Compound  Symmetry  Theory  Remark  Result  measured
TiSiC2  No. 160  DFT (PBEsol)  doubtful  hole mass (harmonic mean over directions) 1.752 m_e  -
LaYTa2O8  No. 5  DFT (LDA)  -  hole mass (harmonic mean over directions) 1.942 m_e  -
GeSi5  No. 156  DFT (PBEsol)  -  hole mass (harmonic mean over directions) 0.194 m_e; shear modulus (Hill average) 60.41 GPa; Young's modulus (Hill average) 148.0 GPa; elastic constant C11 178.1 GPa; elastic constant C12 50.41 GPa  -
LaTeO  No. 139  DFT (PBEsol)  doubtful: the gap is so narrow that the bands may be inverted  hole mass (harmonic mean over directions) 0.438 m_e  -
Li2BiAsO6  No. 5  WC  doubtful  hole mass (harmonic mean over directions) 2.541 m_e  -
LaAlF6  No. 148  MGGAC  doubtful  hole mass (harmonic mean over directions) 7.158 m_e  -
CaMg3C4N8  No. 166  DFT (PBEsol)  -  hole mass (harmonic mean over directions) 0.981 m_e; shear modulus (Hill average) 26.37 GPa; Young's modulus (Hill average) 72.36 GPa; elastic constant C11 134.3 GPa; elastic constant C12 43.32 GPa; elastic constant C13 60.67 GPa  -
ordered Cd0.75Zn0.25S0.5Te0.5  No. 25  DFT (PBEsol)  -  hole mass (harmonic mean over directions) 0.169 m_e; shear modulus (Hill average) 17.29 GPa; Young's modulus (Hill average) 46.74 GPa; Poisson's ratio (Hill average) 0.352; longitudinal speed of sound in a polycrystal 3.731 km/s  -
CaMg2Sb2O8  P-3  hybrid DFT (HSE06)  doubtful  hole mass (harmonic mean over directions) 5.598 m_e  -
ordered Mg0.2Cd0.8Te0.4Se0.6  No. 1  DFT (r2SCAN)  -  hole mass (harmonic mean over directions) 0.311 m_e  -
Ba2Ag2SeTeF2  P4mm  TASK  -  hole mass (harmonic mean over directions) 0.723 m_e  -
ordered Ba0.5Sr0.5Ag2S2  No. 12  HSE12  -  hole mass (harmonic mean over directions) 0.451 m_e; shear modulus (Hill average) 25.51 GPa; Young's modulus (Hill average) 66.36 GPa; highest zone-centre vibration of the computed cell 263.6 cm⁻¹; energy of mixing from SrAg2S2 and BaAg2S2 in the P-3m1 structure 5.935 meV/atom; Poisson's ratio (Hill average) 0.301  -
ordered Cs0.25K0.75HO  No. 1  TASK  doubtful  hole mass (harmonic mean over directions) 3.102 m_e  -
AgBeAs  No. 194  r²SCAN+D4  -  hole mass (harmonic mean over directions) 0.353 m_e  -
ordered Hg0.25Zn0.75Se  No. 156  DFT (r2SCAN)  -  hole mass (harmonic mean over directions) 0.279 m_e  -
Rb3AlGa2Bi3H3  No. 146  DFT (LDA)  doubtful: the gap is so narrow that the bands may be inverted  hole mass (harmonic mean over directions) 0.045 m_e  -
ordered Cd0.2Zn0.8Se0.2Te0.8  No. 44  DFT (LDA)  -  hole mass (harmonic mean over directions) 0.189 m_e; shear modulus (Hill average) 24.27 GPa; Young's modulus (Hill average) 63.56 GPa; Poisson's ratio (Hill average) 0.309; longitudinal speed of sound in a polycrystal 3.875 km/s  -
ordered In0.6Ga0.4As0.2P0.8  No. 44  DFT (r2SCAN)  -  hole mass (harmonic mean over directions) 0.183 m_e  -
ordered AlAs0.8Sb0.2  No. 119  MS1  doubtful  hole mass (harmonic mean over directions) 0.293 m_e  -
KCdSb  P63/mmc  rSCAN  -  hole mass (harmonic mean over directions) 0.073 m_e  -
LiScSnPbO6  No. 146  MGGAC  doubtful  hole mass (harmonic mean over directions) 2.576 m_e  -
Ca2LaTaSe6  No. 148  GAM  -  hole mass (harmonic mean over directions) 0.424 m_e; shear modulus (Hill average) 22.58 GPa; Young's modulus (Hill average) 58.08 GPa; elastic constant C11 74.14 GPa; elastic constant C12 30.04 GPa  -
titanium orthosilicate (TiSiO4)  No. 119  mTASK  doubtful  hole mass (harmonic mean over directions) 1.676 m_e  -
ordered HgTe0.25Se0.75  No. 6  r²SCAN+D3(BJ)  doubtful  hole mass (harmonic mean over directions) 0.147 m_e  -
Cs2SnCl5I  No. 107  r²SCAN+D3(BJ)  -  hole mass (harmonic mean over directions) 1.088 m_e  -
CuInGa4Te8  P-42m  SG4  doubtful: the gap is so narrow that the bands may be inverted  hole mass (harmonic mean over directions) 0.137 m_e  -
strontium yttrium oxide (SrY2O4)  No. 227  DFT (PBEsol)  -  hole mass (harmonic mean over directions) 1.478 m_e; shear modulus (Hill average) 41.10 GPa; Young's modulus (Hill average) 110.3 GPa; elastic constant C11 150.6 GPa; elastic constant C12 99.56 GPa; elastic constant C44 56.54 GPa  SrY2O4 (CaFe2O4 type, orthorhombic, Pnma): Young's modulus = 162 GPa (ceramic, 298 K, about 99% dense, ultrasonic pulse-echo); SrY2O4 (Pnma): shear modulus = 64 GPa (polycrystal, 99% dense, ultrasonic pulse-echo)
CsNaS  No. 166  vdW-DF  doubtful  hole mass (harmonic mean over directions) 3.663 m_e  -
CaMg5N4  No. 5  DFT (PBEsol)  doubtful  hole mass (harmonic mean over directions) 0.403 m_e  -
B2AlInPAs3  Cm  DFT (r2SCAN)  -  hole mass (harmonic mean over directions) 0.228 m_e; highest zone-centre vibration of the computed cell 668.4 cm⁻¹; energy of mixing from B2Al2PAs3 and B2In2PAs3 in the Cm structure 4.802 meV/atom  -
Ca2SrSn2O7  No. 139  DFT (PBEsol)  -  hole mass (harmonic mean over directions) 1.171 m_e  -
AlVO4  C2/m  r²SCAN-L  doubtful  hole mass (harmonic mean over directions) 3.298 m_e  -